Computed values

## HfZrCl8 (space group P2)
MACE-MPA-0 (machine-learned potential) results
remark: doubtful: it includes the strain energy of another functional's geometry
formation energy: -1.94 eV/atom

## CsRbSnBr₆ (cesium rubidium tin bromide) (space group F-43m, #216)
PET-OMAD-S (machine-learned potential) results
formation energy: -1.37 eV/atom

## Ni-Ga-Sn compound Ni₃Ga₂Sn₂ (space group C2/m, #12)
DFT-LDA results
remark: doubtful: it includes the strain energy of another functional's geometry
formation energy: -0.22 eV/atom

## tungsten disulfide (WS₂) (space group P6₃/mmc, #194)
PET-OMat-S+D3(BJ) (machine-learned potential) results
formation energy: -0.95 eV/atom
experiment: formation enthalpy = -0.8962 eV/atom (thermochemical tables)

## Y2AlN3 (space group R3)
PET-OMat-S+D3(BJ) (machine-learned potential) results
formation energy: -1.50 eV/atom

## β-tin nitride (space group P6₃/m, #176)
PET-MAD-S 1.6 (machine-learned potential) results
formation energy: 0.20 eV/atom

## Si3GeO8 (space group P1)
MACE-MPA-0 (machine-learned potential) results
formation energy: -2.64 eV/atom

## Al₂NP (space group P3m1, #156)
MACE-MPA-0 (machine-learned potential) results
formation energy: -0.80 eV/atom

## NbCoTe2 (space group P21/c)
PBE+D3(BJ) results
formation energy: -0.37 eV/atom

## YAl3PN3 (space group Cm)
GGA-PBEsol results
formation energy: -1.22 eV/atom

## Na6AuAgO4 (space group Cmmm)
GGA-PBE results
formation energy: -1.06 eV/atom

## Zr₂SnGeO₈ (space group I-42m, #121)
revPBE results
formation energy: -2.39 eV/atom

## Ag-Au-Bi compound Ag₂Au₃Bi (space group R32, #155)
PET-OMat-S (machine-learned potential) results
formation energy: 0.02 eV/atom

## orthorhombic platinum monogermanide
PET-OMAD-S (machine-learned potential) results
formation energy: -0.51 eV/atom
experiment: formation enthalpy = -90.79 kJ/mol (direct synthesis calorimetry)

## WMoTe₄ (tungsten molybdenum telluride) (space group Pmn2₁, #31), free-standing 2D crystal, 1 ML
PET-OMAD-S (machine-learned potential) results
remark: doubtful: it includes the strain energy of another functional's geometry
formation energy: -0.14 eV/atom

## hexagonal cadmium telluride
RPBE+D3 results
remark: doubtful: it includes the strain energy of another functional's geometry
formation energy: -0.37 eV/atom
experiment: CdTe (F-43m): formation enthalpy = -92 kJ/mol, or -0.477 eV/atom (298 K)

## NaSc₃HgAs₄ (sodium scandium mercury arsenide) (space group P-43m, #215)
PET-OMat-S (machine-learned potential) results
formation energy: -0.52 eV/atom

## Lu-Pt-In-Sn compound Lu₃Pt₃InSn₂ (space group Amm2, #38)
PET-OMAD-S (machine-learned potential) results
formation energy: -1.04 eV/atom

## ZnSc2O4 (space group R3m)
GGA-PBE results
remark: doubtful: it includes the strain energy of another functional's geometry
formation energy: -2.88 eV/atom

## TaSnTe₄ (tantalum tin telluride) (space group P2/m, #10)
GGA-PBEsol results
remark: doubtful: it includes the strain energy of another functional's geometry
formation energy: -0.21 eV/atom

## Nb₂CN (space group C2/m, #12)
PET-OMat-S (machine-learned potential) results
formation energy: -0.75 eV/atom

## Al-In compound AlIn₃ (space group Pm-3m, #221)
MACE-MPA-0 (machine-learned potential) results
formation energy: 0.12 eV/atom

## Cd₂AsCl (space group R3m, #160)
PBE+D3(BJ) results
remark: doubtful: it includes the strain energy of another functional's geometry
formation energy: -0.34 eV/atom

## Si2GeN4 (space group P21/m)
MACE-MPA-0 (machine-learned potential) results
formation energy: -0.81 eV/atom

## TlInAl₂Br₈ (thallium indium aluminum bromide) (space group P-1, #2)
rev-vdW-DF2 results
formation energy: -1.18 eV/atom

## Pb₄Hf₃ZrO₁₂ (lead hafnium zirconium oxide) (space group I4mm, #107)
SevenNet-0 (machine-learned potential) results
formation energy: -2.57 eV/atom

## K3Au3Sb2 (space group R-3m)
PET-MAD-S 1.6 (machine-learned potential) results
formation energy: -0.55 eV/atom

## Ti₃Hf₂C₂N₃ (space group R3m, #160)
PW91 results
remark: doubtful: it includes the strain energy of another functional's geometry
formation energy: -1.45 eV/atom

## HfZrS4 (space group C2/m)
PET-OMat-S (machine-learned potential) results
remark: doubtful: it includes the strain energy of another functional's geometry
formation energy: -1.55 eV/atom

## PtTe2 (space group P-3m1)
PBE+D3(BJ)-ATM results
formation energy: -0.40 eV/atom
experiment: formation enthalpy = -81 kJ/mol, or -0.28 eV/atom (powder, 298.15 K, calorimetry)

## Ga-Al compound GaAl₂ (space group Immm, #71)
PET-OMAD-S (machine-learned potential) results
formation energy: 0.02 eV/atom

## Mo-Pt compound MoPt (space group Pmma, #51)
MACE-MPA-0 (machine-learned potential) results
formation energy: -0.33 eV/atom